First-principles data

Q: What does r2SCAN give for Mn3Pd5 [P2/m]?
A: The density of electronic states g(E) within roughly 0.4 eV on either side of the Fermi level is 0.371 states/eV per atom and the largest local spin magnetic moment μ_spin is 4.274 Bohr magnetons.
Measurements on Mn3Pd5 (orthorhombic, Cmmm) find an ordered moment of 4.2 μB (powder, for Mn, one of two inequivalent Mn sites, neutron diffraction).

Task: estimate the r2SCAN result for defect chalcopyrite manganese selenogallate.
Answer: largest local spin magnetic moment μ_spin 4.383 Bohr magnetons and median optical excitation energy 5.425 eV
Experimentally, it has an ordered moment of 4.8 μB (for Mn, neutron powder diffraction at 4.2 and 3 K).

Task: estimate the r²SCAN-L result for MoPt3Cu2 [P4/mmm] (-0.5% equibiaxial strain in (001)).
Answer: density of electronic states g(E) within roughly 0.2 eV on either side of the Fermi level 0.606 states/eV per atom, strain energy 0.622 meV atom⁻¹ and mean in-plane normal stress in the tension-positive convention -1.267 GPa

Q: What does r²SCAN+D3(BJ) give for C20H16Br4FeS8Se8 [P-1] (-2.4% equibiaxial strain in (010))?
A: The lattice parameter a is 6.498 angstrom, the length of lattice vector b is 8.338 angstrom, the lattice constant c is 32.42 angstrom, the ρ is 2.881 g cm⁻³, the mean nearest-neighbour (NN) spacing is 1.459 angstrom and the minimum first-shell coordination distance d_min of Fe is 2.341 angstrom.